{"compound": "B19 WIr", "space_group": "Pmma", "method": "r2SCAN", "atomic volume [A^3/atom]": 14.9, "expt.": "volume = 14.78 Å³/atom (diffraction)"}
{"compound": "rocksalt NbC", "space_group": "Fm-3m, cubic", "system": "+2% biaxial strain in the (001) plane", "method": "r2SCAN", "atomic volume [A^3/atom]": 11.6, "expt.": "unstrained NbC (Fm-3m): volume = 11.16 Å³/atom (diffraction)"}
{"compound": "InBPSb", "space_group": "R3m", "system": "+3% biaxial strain in the (0001) plane", "method": "PBEsol", "bulk modulus B [GPa]": 62}
{"compound": "LiI", "space_group": "Fm-3m, cubic", "method": "TPSS", "atomic volume [A^3/atom]": 26.0, "expt.": "volume = 27.00 Å³/atom (diffraction)"}
{"compound": "cubic ReO3", "system": "at 5 GPa", "method": "rev-vdW-DF2", "atomic volume [A^3/atom]": 13.3, "expt.": "ReO3 (Pm-3m) at ambient pressure: volume = 13.02 Å³/atom (diffraction)"}
{"compound": "Ag", "space_group": "Fm-3m", "system": "at 4.5 GPa", "method": "r2SCAN", "remark": "doubtful", "DOS within ~0.2 eV of EF [states/eV per atom]": 0.251}
{"compound": "wurtzite ZnS", "system": "+3% biaxial strain in the (0001) plane, other dimensions held", "method": "LDA", "calculated band gap Eg [eV]": 1.95, "expt.": "unstrained ZnS (2H, P63mc): band gap = 3.91 eV (2 K, gap at Gamma)"}
{"compound": "Li4HCl3", "space_group": "Pm-3m, cubic", "method": "PBE", "direction-averaged hole mass mh (harmonic mean) [m0]": 1.623, "shear modulus (VRH average) [GPa]": 22.02, "Hill Young's modulus EH [GPa]": 53.56, "highest Γ-point phonon frequency of the simulation cell [cm⁻¹]": 519.4, "Poisson's ratio (Hill)": 0.216, "speed of sound (longitudinal, polycrystalline) [km/s]": 5.822}
{"compound": "fluorite-type SrCl2", "space_group": "Fm-3m, cubic", "system": "at 0.5 GPa", "method": "GW (G0W0@LDA)", "calculated band gap Eg [eV]": 7.75, "expt.": "SrCl2 (Fm-3m) at ambient pressure: band gap = 7.5 eV"}
{"compound": "MgCN2", "space_group": "R-3m, rhombohedral", "method": "r2SCAN", "electron effective mass [m0]": 0.94}
{"compound": "MgZnSe2", "space_group": "R-3m, rhombohedral", "system": "-1.2% uniaxial strain along [0001]", "method": "MACE-MPA-0 (machine-learned potential)", "ΔE vs. the undeformed cell [meV atom⁻¹]": 0.894, "uniaxial tensile stress (negative in compression) [GPa]": -1.186}
{"compound": "CaCuO2", "space_group": "P4/mmm, tetragonal", "method": "PBEsol", "lowest optical-branch frequency at the BZ center (negative for an imaginary mode) [cm⁻¹]": 114.6}
{"compound": "BAlP2", "space_group": "P3m1", "method": "PBEsol", "theoretical density [g/cm³]": 2.623, "average nearest-neighbor distance [Å]": 2.080, "unit-cell parameter a [Å]": 3.489, "length of lattice vector c [Å]": 5.991, "⟨dNN⟩ (B site, 4-fold coordination) [Å]": 2.073}
{"compound": "LaPb3", "space_group": "Pm-3m, cubic", "method": "SCAN", "remark": "doubtful", "DOS within ~0.4 eV of EF [states/eV per atom]": 0.533}
{"compound": "delta-TiH2", "system": "-4.5% biaxial strain in the (001) plane", "method": "r2SCAN", "electrical resistivity at 300 K [uOhm cm]": 13.0, "expt.": "unstrained TiH2 (Fm-3m): resistivity = 71 μΩ cm (polycrystal, 298 K, AC impedance at 10 Hz)"}
{"compound": "CdAs2", "space_group": "I4122, tetragonal", "method": "r2SCAN+D4", "direction-averaged hole mass mh (harmonic mean) [m0]": 0.207, "expt.": "hole mass = 0.094 m_e (tetragonal, single crystal, longitudinal, cyclotron resonance)"}
{"compound": "Ga3P2Sb", "space_group": "I-4m2", "method": "PBEsol", "remark": "without LO-TO splitting", "highest phonon wavenumber at q = 0 (without LO–TO splitting) [cm⁻¹]": 343, "expt.": "Ga3P2Sb (alloy, F-43m): highest zone-centre phonon = 335 cm⁻¹ (film, Raman scattering)"}
{"compound": "PbCdSe2", "space_group": "R-3m, rhombohedral", "method": "LDA", "remark": "without LO-TO splitting", "highest phonon wavenumber at q = 0 (without LO–TO splitting) [cm⁻¹]": 156}
{"compound": "HgZn2S2Te", "space_group": "P3m1", "method": "PBE", "atomic volume [A^3/atom]": 25.5}
{"compound": "Cu", "space_group": "Fm-3m", "system": "-0.8% biaxial strain in the (001) plane", "method": "EAM (force field)", "ΔE vs. the undeformed cell [meV atom⁻¹]": 0.572, "average in-plane stress (tensile positive) [GPa]": -0.985}
{"compound": "AgCu2Sn", "space_group": "P-6m2, hexagonal", "method": "PBEsol", "lowest optical-branch frequency at the BZ center (negative for an imaginary mode) [cm⁻¹]": 85.60}
{"compound": "Ga3AlP4", "space_group": "R3m, rhombohedral", "method": "PBEsol", "bulk modulus B [GPa]": 86}
{"compound": "rock-salt ZrC", "space_group": "Fm-3m", "system": "at 3 GPa", "method": "PET-OMAD-S (machine-learned potential)", "shear modulus (VRH average) [GPa]": 142.8, "Hill Young's modulus EH [GPa]": 354.6, "C11 [GPa]": 507.0, "C12 [GPa]": 90.07, "C44 [GPa]": 110.3, "Poisson's ratio (Hill)": 0.242, "expt.": "ZrC (Fm-3m) at ambient pressure: shear modulus = 166 GPa (isotropic average), Young's modulus = 400 GPa (ceramic, typical value), C12 = 100 GPa (roughly, at room temperature, from phonon dispersion curves), C44 = 159.3 GPa (single crystal, 298 K, carbon-deficient, ZrC0.89 to ZrC0.94), Poisson's ratio = 0.2 (single crystal, 298 K); ZrC (rock salt, Fm-3m) at ambient pressure: C11 = 472 GPa (single crystal)"}
{"compound": "RuCuNb2", "space_group": "P4/mmm, tetragonal", "method": "PBEsol", "remark": "without LO-TO splitting", "highest phonon wavenumber at q = 0 (without LO–TO splitting) [cm⁻¹]": 216}